DFT results

Q: What does r2SCAN+U give for rhombohedral AlMo3O6 (R-3)?
A: The calculated electronic band gap is 3.20 eV.

Task: estimate the rev-vdW-DF2 result for Ti2IrH2 (I4/mmm).
Answer: total magnetic moment per atom 0.00 Bohr magnetons per atom

Task: estimate the G0W0 with spin-orbit coupling result for tetragonal Pb2MgF6 (I4/mmm).
Answer: calculated electronic band gap 7.14 eV

Q: What does r2SCAN+rVV10 give for trigonal MnBe2P2 (P-3m1)?
A: The V/N is 13.8 Å3/atom.

Q: What does rev-vdW-DF2 give for orthorhombic RbSnF3 (Pmn2_1)?
A: The mass density is 4.26 g/cm³ and the formation energy with respect to competing phases is 38 meV/atom.

Task: estimate the r²SCAN result for tetragonal V4Co11Si5 (I4/m).
Answer: V/N 11.0 Å3/atom

Task: estimate the r²SCAN result for CsCuZnP4 (I-4m2) (no spin).
Answer: mass density 4.46 g/cm³, cohesion energy 3.11 eV atom⁻¹ and density of states at the Fermi level 0.20 per eV per atom

Q: What does HSEsol give for tetragonal BaCu2As2 (I4/mmm)?
A: The mass density is 7.09 g/cm³ and the formation energy with respect to competing phases is 1 meV/atom.

Task: estimate the r²SCAN result for hexagonal CaHgZn (P-6m2).
Answer: V/N 23.2 Å3/atom

Q: What does r²SCAN give for monoclinic TlNbO4 (C2/c)?
A: The V/N is 12.4 Å3/atom.

Task: estimate the r²SCAN result for orthorhombic Na2HgCl4 (Pbam).
Answer: mass density 3.83 g/cm³, formation energy with respect to competing phases 18 meV/atom and cohesion energy 2.64 eV atom⁻¹

Task: estimate the GGA-PBE result for cubic Cr (Im-3m).
Answer: total magnetic moment per atom 0.00 Bohr magnetons per atom

Task: estimate the GGA-PBE result for tetragonal VIr8 (I4/mmm).
Answer: elastic shear modulus 209 GPa and Young's modulus 519 GPa

Task: estimate the r²SCAN result for tetragonal Rb3Mn4CuP4 (I4/mmm).
Answer: total magnetic moment per atom 0.00 Bohr magnetons per atom

Q: What does r2SCAN+rVV10 give for rhombohedral AuSiAs (R3m)?
A: The total magnetic moment per atom is 0.00 Bohr magnetons per atom.

Task: estimate the r²SCAN result for tetragonal RbAgO (I4/mmm).
Answer: total magnetic moment per atom 0.00 Bohr magnetons per atom

Task: estimate the r²SCAN result for monoclinic K2BiAuO4 (C2/m).
Answer: calculated minimum direct band gap 0.58 eV

Task: estimate the HSEsol result for orthorhombic Rb3Au7 (Cmmm).
Answer: calculated electronic band gap 0.00 eV

Task: estimate the r²SCAN result for hexagonal Y2RuZn3 (P6_3/mmc).
Answer: V/N 18.2 Å3/atom

Q: What does GGA-PBE give for orthorhombic ammonia borane (NH3BH3)?
A: The V/N is 9.1 Å3/atom.
As measured, NH3BH3 (Pmn21) has a volume of 8.22 Å³/atom (200 K, diffraction).

Q: What does r2SCANh give for KAs3O4Cl2 (P1)?
A: The V/N is 21.5 Å3/atom.

Task: estimate the r²SCAN result for orthorhombic BaIn2Te4 (Cccm) (temperature: 300).
Answer: lattice thermal conductivity along the c axis at 300 K (BTE, r2SCAN) 0.98 W/(m K)

Q: What does r²SCAN give for tetragonal Fe6NiRh (P4/mmm)?
A: The total magnetic moment per atom is 2.37 Bohr magnetons per atom.

Task: estimate the HSE result for SrSi(PO4)2 (C2/m).
Answer: calculated electronic band gap 7.49 eV